How well do first-principles methods describe TbB2 (P6/mmm)?

Lattice constant c
- calculated, optB86b-vdW: 3.892 Å
- calculated, revPBE+D3: 3.873 Å
- calculated, DFT (LDA): 3.842 Å
- calculated, AM05: 3.86 Å
- calculated, optB88-vdW: 3.912 Å
- calculated, DFT (r2SCAN): 3.901 Å
- calculated, PBE0: 3.883 Å
- calculated, B3LYP: 3.932 Å
- calculated, hybrid DFT (HSE06): 3.885 Å
- calculated, revTPSS: 3.873 Å
- calculated, DFT-PBEsol: 3.816 Å
- calculated, r2SCAN0: 3.887 Å
- calculated, DFT-PBE: 3.905 Å
- calculated, vdW-DF-cx: 3.88 Å
- lab: 3.86 Å (hexagonal)

Volume
- calculated, hybrid DFT (HSE06): 12.19 Å³/atom
- calculated, revTPSS: 12.03 Å³/atom
- calculated, RPBE: 12.55 Å³/atom
- calculated, PBE+D3: 11.98 Å³/atom
- calculated, DFT-PBE: 12.3 Å³/atom
- calculated, DFT (LDA): 11.66 Å³/atom
- calculated, LAK: 12.48 Å³/atom
- calculated, revPBE: 12.48 Å³/atom
- calculated, vdW-DF2: 12.82 Å³/atom
- calculated, r2SCAN+D3: 12.14 Å³/atom
- calculated, vdW-DF-cx: 12.12 Å³/atom
- calculated, DFT-PBEsol: 11.96 Å³/atom
- calculated, DFT (r2SCAN): 12.29 Å³/atom
- calculated, PBE0: 12.19 Å³/atom
- lab: 12.20 Å³/atom (diffraction)

Lattice constant a
- calculated, SCAN: 3.284 Å
- calculated, HSEsol: 3.279 Å
- calculated, rev-vdW-DF2: 3.29 Å
- calculated, DFT-PBE: 3.301 Å
- calculated, PBE+D3: 3.271 Å
- calculated, optB88-vdW: 3.3 Å
- calculated, DFT (r2SCAN): 3.302 Å
- calculated, PBE0: 3.298 Å
- calculated, DFT-PBEsol: 3.274 Å
- calculated, hybrid DFT (HSE06): 3.297 Å
- calculated, MS2: 3.26 Å
- calculated, r2SCAN+D4: 3.293 Å
- calculated, r2SCAN+rVV10: 3.295 Å
- calculated, DFT (LDA): 3.242 Å
- lab: 3.29 Å (AlB2 type)
- lab: 3.296 Å (diffraction)
- lab: 3.28 Å (hexagonal)

Density
- calculated, DFT (r2SCAN): 8.13 g/cm³
- calculated, DFT-PBEsol: 8.762 g/cm³
- calculated, DFT-PBE: 8.13 g/cm³
- lab: 8.34 g/cm³ (AlB2 type, calculated from lattice constants)